At the DFT-PBEsol level, chalcopyrite CuGaTe2 (I-42d) shows an elastic stiffness coefficient c33 of 78.34 GPa, an elastic stiffness coefficient c44 of 35.50 GPa, a ν (Hill average) of 0.295, a longitudinal sound speed in the polycrystalline material of 3.900 km s⁻¹, an isotropic aggregate VS of 2.102 km s⁻¹ and a Debye temperature from elastic constants of 233.4 K. In experiments on it, the longitudinal speed of sound is 3.817 km/s, the transverse speed of sound is 2.12 km/s (by ultrasonic pulses) and the Debye temperature is 183 K (chalcopyrite). At the DFT-PBEsol level, Nb₂TaTiN₄ (P4mm) shows an elastic stiffness coefficient c33 of 555.5 GPa, an elastic stiffness coefficient c44 of 97.25 GPa, a ν (Hill average) of 0.308, a longitudinal sound speed in the polycrystalline material of 7.396 km s⁻¹, an isotropic aggregate VS of 3.895 km s⁻¹ and a Debye temperature from elastic constants of 597.3 K. According to DFT-PBEsol, In3AlP4 (P3m1) has an elastic stiffness coefficient c33 of 141.5 GPa, an elastic stiffness coefficient c44 of 28.04 GPa, a ν (Hill average) of 0.292, a Vickers hardness predicted by an empirical model of 5.145 GPa, a longitudinal sound speed in the polycrystalline material of 5.216 km s⁻¹ and an isotropic aggregate VS of 2.825 km s⁻¹. At the DFT-PBEsol level, dolomite-type SrB₂SnO₆ shows an elastic stiffness coefficient c33 of 119.8 GPa, an elastic stiffness coefficient c44 of 41.58 GPa, a ν (Hill average) of 0.309, a longitudinal sound speed in the polycrystalline material of 6.327 km s⁻¹, an isotropic aggregate VS of 3.328 km s⁻¹ and a Debye temperature from elastic constants of 485.0 K. According to DFT-PBEsol, D022 niobium trialuminide has an elastic stiffness coefficient c33 of 284.7 GPa, an elastic stiffness coefficient c44 of 110.0 GPa, a ν (Hill average) of 0.176, a longitudinal sound speed in the polycrystalline material of 7.812 km s⁻¹, an isotropic aggregate VS of 4.899 km s⁻¹ and a Debye temperature from elastic constants of 642.0 K. According to DFT-PBEsol, wurtzite CdS (P63mc) has an elastic stiffness coefficient c33 of 94.56 GPa, an elastic stiffness coefficient c44 of 14.93 GPa, a ν (Hill average) of 0.372, a longitudinal sound speed in the polycrystalline material of 4.174 km s⁻¹, an isotropic aggregate VS of 1.886 km s⁻¹ and a Debye temperature from elastic constants of 217.0 K. When it is measured, the C33 is 93.97 GPa (quoted from Bolef et al.), the C44 is 15 GPa (hexagonal, class 6mm), the Poisson's ratio is 0.364 (isotropic average of measured elastic constants), the longitudinal speed of sound is 4.47 km/s, the transverse speed of sound is 1800 m/s (hexagonal, point group 6mm, single crystal, shear mode) and the Debye temperature is 219.32 K (wurtzite, from elastic constants). At the DFT-PBEsol level, scheelite-type NaO₄I (I4₁/a) shows an elastic stiffness coefficient c33 of 49.62 GPa, an elastic stiffness coefficient c44 of 13.95 GPa, a ν (Hill average) of 0.281, a longitudinal sound speed in the polycrystalline material of 3.497 km s⁻¹, an isotropic aggregate VS of 1.930 km s⁻¹ and a Debye temperature from elastic constants of 265.4 K. At the DFT-PBEsol level, ordered Mg₀.₅Zn₀.₅O (P3m1) (ε_biax = -0.75% in the (0001) plane) shows an elastic stiffness coefficient c33 of 187.5 GPa, an elastic stiffness coefficient c44 of 40.25 GPa, a strain-induced change in total energy of 1.035 meV per atom, an average in-plane normal stress (+ tensile, − compressive) of -1.491 GPa, a ν (Hill average) of 0.360 and a longitudinal sound speed in the polycrystalline material of 6.702 km s⁻¹. According to DFT-PBEsol, NbVC (I4̄m2) has an elastic stiffness coefficient c33 of 262.0 GPa, an elastic stiffness coefficient c44 of 85.01 GPa, an orientationally averaged unscreened plasma frequency of 3.358 eV, an unscreened plasma energy in the basal plane of 3.652 eV, a free-carrier plasma energy in the c direction of 2.674 eV and an orientationally averaged ρλ figure of merit of 10.76 10⁻¹⁶ Ω m². At the DFT-r2SCAN level, SnCuAg₂ (I4̄m2) shows an elastic stiffness coefficient c33 of 112.0 GPa, an elastic stiffness coefficient c44 of 33.50 GPa, an orientationally averaged unscreened plasma frequency of 6.620 eV, an unscreened plasma energy in the basal plane of 6.934 eV, a free-carrier plasma energy in the c direction of 5.942 eV and an orientationally averaged ρλ figure of merit of 13.34 10⁻¹⁶ Ω m². According to DFT-PBEsol, nickel monoaluminide (R3̄m) has an elastic stiffness coefficient c33 of 296.2 GPa, an elastic stiffness coefficient c44 of 63.44 GPa, a ν (Hill average) of 0.324, a longitudinal sound speed in the polycrystalline material of 6.119 km s⁻¹, an isotropic aggregate VS of 3.124 km s⁻¹ and a Debye temperature from elastic constants of 447.6 K. In the lab, NiAl (Pm-3m) shows a Poisson's ratio of 0.313 (298 K). At the DFT-PBEsol level, NbTiC₂ (I4₁/amd) shows an elastic stiffness coefficient c33 of 648.2 GPa, an elastic stiffness coefficient c44 of 191.8 GPa, a ν (Hill average) of 0.202, a longitudinal sound speed in the polycrystalline material of 9.516 km s⁻¹, an isotropic aggregate VS of 5.816 km s⁻¹ and a Debye temperature from elastic constants of 873.7 K. At the DFT-PBEsol level, α-gallia (R3̄c) shows an elastic stiffness coefficient c33 of 341.2 GPa, an elastic stiffness coefficient c44 of 80.21 GPa, a ν (Hill average) of 0.310, a longitudinal sound speed in the polycrystalline material of 7.348 km s⁻¹, an isotropic aggregate VS of 3.853 km s⁻¹ and a Debye temperature from elastic constants of 600.8 K. Experiment gives Ga2O3 (C2/m) a Debye temperature of 562 K (single crystal, from elastic constants measured by resonant ultrasound spectroscopy). Experiment gives Ga2O3 (β, C2/m) a Poisson's ratio of 0.295 (298 K, Voigt average of measured single-crystal stiffnesses). According to DFT-PBEsol, AlBAs₂ (P4̄m2) has an elastic stiffness coefficient c33 of 188.3 GPa, an elastic stiffness coefficient c44 of 72.61 GPa, a ν (Hill average) of 0.235, a Vickers hardness predicted by an empirical model of 9.293 GPa, a longitudinal sound speed in the polycrystalline material of 6.417 km s⁻¹ and an isotropic aggregate VS of 3.775 km s⁻¹. According to DFT-PBEsol, CuMgP (P6₃/mmc) has an elastic stiffness coefficient c33 of 100.1 GPa, an elastic stiffness coefficient c44 of 16.66 GPa, a ν (Hill average) of 0.346, a longitudinal sound speed in the polycrystalline material of 5.541 km s⁻¹, an isotropic aggregate VS of 2.686 km s⁻¹ and a Debye temperature from elastic constants of 361.9 K. According to DFT-PBEsol, Pd₅Ca (P6/mmm) has an elastic stiffness coefficient c33 of 268.3 GPa, an elastic stiffness coefficient c44 of 58.87 GPa, a ν (Hill average) of 0.308, a longitudinal sound speed in the polycrystalline material of 4.907 km s⁻¹, an isotropic aggregate VS of 2.586 km s⁻¹ and a Debye temperature from elastic constants of 331.7 K.